| Formula | Space group | Case | experiment | Theory | Remark | Atomic volume [Å³/atom] |
|---|---|---|---|---|---|---|
| HfZr2Ru3 | P4/mmm | - | - | GGA-PBEsol | - | 17 |
| MAX-phase Ta$_2$GaC | - | - | - | SevenNet-l3i5 (machine-learned potential) | - | 14 |
| Cu$_2$MnI$_4$ | I$\bar{4}$2m, #121 | - | - | MACE-MPA-0 (machine-learned potential) | - | 34 |
| Na$_2$ScO$_6$Br | R$\bar{3}$, #148 | - | - | r²SCAN | - | 11 |
| Al4NAs3 | Amm2 | - | - | HSE | - | 19 |
| RbMgSbI$_6$ | P312, #149 | - | - | BEEF-vdW | - | 48 |
| BaAuGe$_3$ | I4mm, #107 | - | - | r²SCAN | - | 23 |
| beta-NaS | P63/mmc | - | NaS (R-3m): volume 26.23 Å³/atom (diffraction) | HSE | - | 22 |
| Li$_2$TlGaTe$_4$ | I$\bar{4}$, #82 | -1% strain applied along the [001] axis | - | PET-OMat-S (machine-learned potential) | - | 33 |
| B20 PtAl | P2$_1$3, #198 | +3.6% strain applied along the [111] axis | - | HISS | - | 15 |
| Nb$_3$MoO$_6$ | R3, #146 | - | - | PET-OMat-S (machine-learned potential) | - | 12 |
| 3R-NbSe$_2$ | - | - | volume 21.62 Å³/atom (diffraction) | GFN1-xTB (tight binding) | doubtful: it relaxed to a cell whose proportions differ from the given one's by over 8% | 18 |